Computed values

PBE+D3(BJ) gives a sheet of SbTaSe4 [Cm] (3 layers) an E<sub>vac</sub> − E<sub>F</sub> of 5.36 eV.

RPBE predicts that HfZrGe2O8 [I-4m2] (remark: doubtful: it includes the strain energy of another functional's geometry) has an E<sub>f</sub> of -2.35 eV per atom.

HSE06@PBE predicts that Ga<sub>3</sub>Sb<sub>2</sub>P [Imm2] has a theoretical lowest direct band-gap energy E<sub>dir</sub> of 0.777 eV.

DFT-PBEsol predicts that a thin (111)-oriented layer of PtFe<sub>3</sub> (about 8 Å thick) has a unit-cell parameter a of 5.194 Å, a nearest-neighbor distance averaged over all atoms of 2.568 Å and a thickness between the outermost atoms of 6.362 Å.

revPBE gives the (110) surface of B1 hafnium carbide (11.3 Å film) (remark: doubtful: it includes the strain energy of another functional's geometry) a specific surface energy of 3.44 J/m^2. Measurements on HfC (phase not stated) find a mean surface energy of 1.825 J/m² (1773 K, multiphase equilibrium).

DFT-r2SCAN predicts that Al<sub>4</sub>HfZrO<sub>10</sub> [Amm2] has an electron band mass of 1.62 m_e.

DFT-r2SCAN predicts that a neutral missing thorium atom (6-fold site) in Th<sub>3</sub>Al<sub>2</sub> [P4/mbm] (30-atom cell) has a D(E) averaged from about 0.4 eV below to about 0.4 eV above E<sub>F</sub> of 1.082 states/eV per atom.

PBE+rVV10L predicts that the (001) surface of lutetium nitride [Fm-3m] (4.7 Å film) has an ionization potential (IP) of 3.09 eV.

DFT-r2SCAN gives a sheet of AlP a theoretical E<sub>gap</sub> of 2.80 eV.

DFT-r2SCAN gives aluminum incorporated on the silicon sublattice (site 3 of 5) in ordered Si<sub>2.5</sub>Ge<sub>1.5</sub>C [Cm] (1 in 15) (remark: doubtful: it includes the strain energy of another functional's geometry) a substitution energy E<sub>sub</sub> of 0.27 eV.

rev-vdW-DF2 gives a sheet of 1T-SnSe2 [P-3m1] (1 layer) a hole effective mass m<sub>h</sub>* harmonically averaged over directions of 0.364 m_e.

DFT-PBE predicts that the (100) surface of TiAg [P4/nmm] (7.1 Å film) has a D(E) averaged from about 0.2 eV below to about 0.2 eV above E<sub>F</sub> of 0.885 states/eV per atom.

PET-OMat-S+D3(BJ) (machine-learned potential) gives the (110) surface of AgO<sub>4</sub>I [I-42m] (11.1 Å film) a specific surface energy of 0.29 J/m^2.

DFT (LDA) gives the (110) surface of MoGeSi [I4mm] (9.3 Å film) (remark: doubtful: it includes the strain energy of another functional's geometry) a specific surface energy of 2.23 J/m^2.

HSE06@PBE gives the (110) surface of stishovite (SiO2) [P42/mnm] (6.0 Å film) a theoretical E<sub>gap</sub> of 6.06 eV. In experiments on bulk SiO2 (P42/mnm), the optical gap is 8.75 eV (single crystal, 290 K, optical absorption threshold).

DFT-PBE predicts that chlorine incorporated on the tellurium sublattice (next to 3 Ti) in a sheet of TiPtSe<sub>2</sub>Te<sub>2</sub> (1 in 8) (remark: doubtful: it includes the strain energy of another functional's geometry) has a substitution energy E<sub>sub</sub> of -1.23 eV.

PET-OMAD-S (machine-learned potential) gives the (010) surface of GeSi2N4 [P21/m] (4.4 Å film) a specific surface energy of 2.66 J/m^2.

DFT (LDA) predicts that Zr<sub>2</sub>HfTiGe<sub>4</sub>Si<sub>4</sub> [C2] has a D(E) averaged from about 0.4 eV below to about 0.4 eV above E<sub>F</sub> of 0.357 states/eV per atom.

DFT-PBE gives a nanosheet of HfZrS<sub>2</sub>TeSe (remark: doubtful: it includes the strain energy of another functional's geometry) an E<sub>f</sub> of -1.33 eV per atom.

DFT-PBEsol predicts that the (11-20) surface of Ca3S2Se [P-6m2] (10.0 Å film) has a specific surface energy of 0.85 J/m^2.

DFT-PBE predicts that the (110) surface of PdNiSi<sub>2</sub> [Pmc2<sub>1</sub>] (8.8 Å film) (remark: doubtful: it includes the strain energy of another functional's geometry) has a specific surface energy of 1.31 J/m^2.

DFT (LDA) gives a neutral missing selenium atom (3-fold site) in a sheet of Sb<sub>4</sub>SSe<sub>2</sub>Te<sub>3</sub> (20-atom cell, from the pure elements) (remark: doubtful: it includes the strain energy of another functional's geometry) an energy of formation of 1.35 eV.

DFT (LDA) predicts that the (0001) surface of hcp Pd [P63/mmc] (11.4 Å film) has a D(E) averaged from about 0.2 eV below to about 0.2 eV above E<sub>F</sub> of 2.321 states/eV per atom.

PET-OMat-S (machine-learned potential) predicts that HfTiW2O8 [P1] has a volume of 11.3 A^3/atom.